Computed values

MnNiTe (space group R3m) / DFT (r2SCAN) (remark: doubtful: it includes the strain energy of another functional's geometry) / formation enthalpy: -0.30 eV/atom
beta-InSe (space group P6_3/mmc), 0.5 GPa / r²SCAN+D3(BJ) (remark: without LO-TO splitting) / maximum zone-center phonon frequency (no LO-TO splitting): 231 1/cm; vs experimental value: InSe (P63/mmc) at ambient pressure: highest zone-centre phonon = 226.7 cm⁻¹ (single crystal, Raman)
AlPSe (space group P2_1/m) / DFT (LDA) / electron effective mass m*: 0.33 mₑ
cubic perovskite BaBiO3, 6 GPa / DFT (r2SCAN) / reflectance (589 nm): 0.222 % / refractive index at 589 nm: 1.005 / 589 nm extinction coefficient: 0.094 / refractive index at 193 nm: 2.309 / 193 nm extinction coefficient: 0.807